Computed values

Compound; Space group; Method; Cell volume per atom [Å³ per atom]; measured
SrCu₁₀In; Pmmm; r²SCAN; 14.7; -
Cu8Zn2Ga; C2/m; r²SCAN; 12.1; -
La3MgO; Pm-3m; r2SCAN+rVV10; 26.5; -
Sr₃ZnGa₃; C2/m; r²SCAN; 27.7; -
Sc₃Se₂S₂; C2/m; r²SCAN; 21.7; -
TiCu5Sn2; P4/mmm; r²SCAN; 14.6; -
AgAl; P4/nmm; r²SCAN; 16.5; AgAl (R-3m): volume = 17.18 Å³/atom (diffraction)
RaCmF₅; C2/c; r²SCAN; 16.7; -
KMn(SO₄)₂; C2/m; r2SCAN+U; 14.0; -
Ba₆P₂NBr₃; C2/m; r2SCAN+rVV10; 34.1; -
LiTlBr₄; I4̄; r2SCAN+rVV10; 31.3; -
Sr₂FeMoO₆; P2₁/c; r2SCAN+U; 12.3; Sr2FeMoO6 (I4/mmm): volume = 12.28 Å³/atom (diffraction)
LaNiRhSbP; P4/nmm; r²SCAN; 18.4; -
Rb₂Li₂PuO₆; R3̄m; r²SCAN; 15.7; -
CrPd4; I4/m; r²SCAN; 14.8; -
EuReH₉; P6₃/mmc; r²SCAN; 8.7; -
Sr6AsP2; Pnnm; r2SCAN+rVV10; 39.5; -
SrCdOS; P6₃mc; r²SCAN; 21.6; -
Nb3SeBr6Cl; P3m1; r2SCAN+rVV10; 25.4; -
KPdPS₄; I4/mcm; r2SCAN+rVV10; 26.5; -
Mn2GaB2; Cmmm; r²SCAN; 9.9; -
Ba8IrO2; C2/m; r2SCAN+rVV10; 48.3; -
La6As3TeS2; C2/m; r2SCAN+rVV10; 28.8; -
C16H10HgN4O2; P-1; r2SCAN+rVV10; 10.1; volume = 10.44 Å³/atom (85 K, diffraction)
Cs₂KGdAt₆; Fm3̄m; r2SCAN+rVV10; 53.4; -
YCdInCl₆; P3̄1c; r2SCAN+rVV10; 30.0; -
Y₅Cu₂; C2/c; r²SCAN; 26.7; -
Rb₂Hg₂Bi; Immm; r2SCAN+rVV10; 36.3; -
C₁₄H₁₀Br₃N₅O₄; P1̄; r2SCAN+rVV10; 12.0; -
LaCrAl₅; P4/mmm; r²SCAN; 20.2; -
RaTiF₆; R3̄m; r²SCAN; 15.1; -
C₉H₁₅NO₇; P2₁; r2SCAN+rVV10; 8.4; -